## S₃Se₃Te₂Ti₄ [Pm, No. 6], using the Mo₄S₃Se₃Te₂ cell parameters
PBE+D3(BJ) results
mean distance to the nearest neighbour: 2.484 Å
mean distance from the Ti site to its 6 nearest neighbours: 2.543 Å

## CdS₆Zn₅ [P3m1, No. 156], pressure: 1.5 GPa
PBEsol+U results
mean electron effective mass: 0.18 electron masses

## Al₅As₆Ga [P3m1, No. 156]
DFT-PBE results
remark: doubtful: it includes the strain energy of another functional's geometry
formation energy: -0.47 eV per atom

## Al₂Na₂PbSi [P4mm, No. 99]
DFT-PBE results
density: 3.886 g/cm³
mean distance to the nearest neighbour: 2.851 Å
lattice constant a: 4.289 Å
lattice constant c: 7.787 Å
mean distance from the Pb site to its 4 nearest neighbours: 2.895 Å

## wurtzite gallium(III) arsenide, under uniaxial strain of -1.5% in the [112̄0] direction
revPBE results
remark: without LO-TO splitting
highest zone-center phonon frequency: 253 cm⁻¹
experiment: GaAs (P63mc): highest zone-centre phonon 267 cm⁻¹ (nanostructure, Raman scattering at room temperature)

## FeNiPt [Imm2, No. 44]
DFT-PBE results
formation energy: -0.16 eV per atom

## AlInS₃ [P6₃/mmc, No. 194], under uniaxial strain of -1% in the [112̄0] direction
DFT-PBEsol results
remark: doubtful: the k-points may have missed a band edge, or a crossing of bands
theoretical band gap: 1.14 eV

## germanium(IV) sulfide, nanosheet, -0.8% in-plane biaxial strain
DFT-HSE06 results
electron affinity: 3.76 eV

## ordered CsBa₁.₅Sr₁.₅ [R3m, No. 160], under uniaxial strain of -1% in the [0001] direction
DFT-PBE results
lattice constant a: 7.242 Å
lattice constant c: 35.13 Å
density: 2.937 g/cm³
mean distance to the nearest neighbour: 4.372 Å
shortest distance from Cs to its first shell of neighbours: 4.357 Å
longest distance from Cs to its first shell of neighbours: 4.444 Å

## Ge₂Si [I4̄m2, No. 119], (110)-plane biaxial strain: +2%
GFN1-xTB (tight binding) results
lowest optical phonon at the zone centre (negative if imaginary): 70.33 cm⁻¹

## TiN [Fm-3m], on the lattice of HfN
DFT-r2SCAN results
density of states within about 0.2 eV of the Fermi level: 0.542 states/eV per atom
mean Fermi velocity: 5.855 10⁵ m/s

## AlBNSb [Cm, No. 8], under uniaxial strain of -2.25% in the [010] direction
DFT-r2SCAN results
volume: 15.7 Å³ per atom

## Ga₃InN₆Y₂ [P31m, No. 157], (0001)-plane biaxial strain: -1%
DFT-PBEsol results
lattice constant a: 5.886 Å
lattice constant c: 5.597 Å
density: 5.794 g/cm³
mean distance to the nearest neighbour: 2.003 Å
shortest distance from Ga to its first shell of neighbours: 1.916 Å
longest distance from Ga to its first shell of neighbours: 2.049 Å

## hafnium disulphide, nanosheet, ε = +4% along the shortest lattice translation, zero transverse strain
DFT-PBE results
ionization potential: 6.45 eV

## Pb5S2Se3 [C2/m]
MACE-MPA-0 (machine-learned potential) results
bulk modulus: 46 GPa

## NbW [Cmmm, No. 65], pressure: 3 GPa
DFT-PBE results
lattice constant a: 3.216 Å
lattice constant b: 4.536 Å
lattice constant c: 4.585 Å
density: 13.74 g/cm³
mean distance to the nearest neighbour: 2.780 Å
shortest distance from Nb to its first shell of neighbours: 2.780 Å